First-principles data

Within SevenNet-l3i5 (machine-learned potential), trigonal PtCo10Fe3 (P3m1) is found to have a bulk modulus of 83 GPa. trigonal Ga4TeSe2S (P3m1) (uniaxial [11-20] strain of +1%) was studied in LDA (remark: doubtful: the gap is so narrow that the bands may be crossed or inverted), where its calculated band gap equals 0.1 eV. In experiments on unstrained GaPO4 (P3121), the band gap is 7.1 eV. alpha-GaPO4 (P3121) (-2% biaxial strain in the (0001) plane) was studied in HSE06@PBE, where its calculated band gap equals 6.4 eV. Within LDA, monoclinic Cu3Ni (C2/m) is found to have a density of states within about 0.2 eV of the Fermi level of 0.511 states/eV per atom and a mean Fermi velocity of 5.113 10⁵ m/s. Ba2BiTaO6 (P4/mmm) was studied in PBE, where its density of states within about 0.2 eV of the Fermi level equals 0.098 states/eV per atom. Within MACE-MPA-0 (machine-learned potential), monoclinic SnMgGe2Sb4 (Cm) (uniaxial [010] strain of +3%) is found to have an energy relative to the unstrained cell of 4.181 meV/atom and a uniaxial stress, positive in tension of 1.566 GPa. As measured, Ba4Sb2O (I4/mmm) has a volume of 33.55 Å³/atom (diffraction). Within LDA, anti-Ruddlesden-Popper Ba4Sb2O is found to have a volume of 34 Å³ per atom. Within PBE, tetragonal AlGa2As2Sb (I-4m2) is found to have a volume of 26 Å³ per atom. Within r2SCAN+rVV10, Mg2YPO6 (Cc) (on the lattice of Mg2YVO6) (remark: doubtful) is found to have a hole mass (harmonic mean over directions) of 3.490 m_e. Within PBE, a 2D sheet of Ge2MoCrTe6 is found to have a calculated band gap of 0.3 eV. cubic SnK4S4 (P-43m) ((001) biaxial strain, ε = -1.5%) was studied in PBE0@PBE, where its calculated band gap equals 3.6 eV. monoclinic GeTe2O6 (P21/c) was studied in r2SCAN, where its mean distance from the Te site to its 3 nearest neighbours equals 1.890 Å. Within PET-MAD-S 1.6 (machine-learned potential), orthorhombic BiAg4 (Ccce) (at 0.5 GPa) is found to have a volume of 21 Å³ per atom. CdSn2Te3 (P-3m1) was studied in r2SCAN, where its density equals 6.555 g/cm³, its mean distance to the nearest neighbour equals 3.120 Å, its lattice constant a equals 4.461 Å, its lattice constant c equals 10.77 Å and its mean distance from the Sn site to its 6 nearest neighbours equals 3.173 Å. Within PBEsol, La3TiAl2O9 (P4/mmm) is found to have a density of states within about 0.4 eV of the Fermi level of 0.195 states/eV per atom, a spin polarisation near the Fermi level of 28.99 % and a largest spin moment on one atom of 0.506 μB. monoclinic Ni3PtSi4 (P21) was studied in PBE, where its volume equals 13 Å³ per atom. Within PBE, tetragonal ZrWS4 (I-4) is found to have a volume of 27 Å³ per atom. Within SevenNet-l3i5 (machine-learned potential), Hf2Sn2S7Se (Cm) (+1% uniaxial strain along [001]) is found to have a volume of 25 Å³ per atom. Within PBEsol, orthorhombic titanium orthosilicate (Cmmm) ((001) biaxial strain, ε = +1%) is found to have a volume of 9 Å³ per atom. Within PBE, monoclinic Co2SSe (P21/m) is found to have an energy of formation of -0.2 eV per atom. rhombohedral Al4In3P3As4 (R3m) ((0001) biaxial strain, ε = -1.6%) was studied in PBEsol (remark: doubtful), where its mean electron mass equals 0.34 electron masses. tetragonal WTiK2O6 (P4/mmm) was studied in SevenNet-0 (machine-learned potential), where its bulk modulus equals 159 GPa. rhombohedral CuLi (R-3m) was studied in PBE, where its density equals 4.497 g/cm³, its mean distance to the nearest neighbour equals 2.627 Å, its lattice constant a equals 2.627 Å, its lattice constant c equals 13.07 Å and its mean distance from the Cu site to its 12 nearest neighbours equals 2.640 Å. monoclinic CdMgB4C4 (P2/m) was studied in SevenNet-0 (machine-learned potential), where its energy of formation equals 0.0 eV per atom.